Simulation summary

formula & space group & system & functional & result & expt. \\
\hline
epsilon-bismuth sesquioxide & Pccn & +1% biaxial strain in the (100) plane, other dimensions held & HSE06@PBE & calculated band gap 3.38 eV & unstrained Bi2O3 (phase not stated): band gap 2.8 eV (300 K, direct) \\
ordered Hg0.25Zn0.75S & Pm & +2% biaxial strain in the (010) plane & r2SCAN & lattice parameter along the a axis 6.537 angstrom; b lattice parameter 3.810 angstrom; lattice constant c 6.913 angstrom; volumetric mass density 5.064 g cm⁻³; mean nearest-neighbour distance 2.376 angstrom; minimum first-shell distance around Zn 2.321 angstrom & - \\
HP3-silicon(IV) sulfide & - & -4.5% uniaxial strain along [100] & PBEsol & cell volume per atom 21.1 Å^3/atom & unstrained SiS2 (I-42d): volume 21.34 Å³/atom (diffraction) \\
Lu2InGaO6 & P-6m2 & - & PBE & compression modulus 158 GPa & - \\
Pb2TiSnO6 & Pmm2 & - & mBJ & calculated band gap 3.00 eV & - \\
PtNi3Ti2Si2 & Pm & - & SevenNet-l3i5 (machine-learned potential) & lowest zone-centre optic mode frequency (negative when imaginary) 86.14 cm^-1 & - \\
ordered Hf0.2Zr0.8O2 & R-3m & at 5 GPa & PBEsol & cell volume per atom 10.6 Å^3/atom & - \\
SnZrTaSe6 & - & sheet & LDA & work function Φ 5.78 eV & - \\
spinel sodium wolframate & - & at 10 GPa & GLLB-SC & calculated band gap 7.72 eV & - \\
Cd3ZnTe2Se2 & Cmm2 & -0.75% uniaxial strain along [010] & LDA & electron band mass 0.05 m_e & - \\
MgCd2BeTe4 & Cm & - & PBE & electron band mass 0.11 m_e & - \\
Al2GaP2As & P3m1 & - & PBEsol & modulus of rigidity (Hill average) 45.39 GPa; VRH-averaged elastic modulus E 114.7 GPa; elastic tensor component C11 149.8 GPa; elastic tensor component C12 50.34 GPa; elastic tensor component C13 41.68 GPa & - \\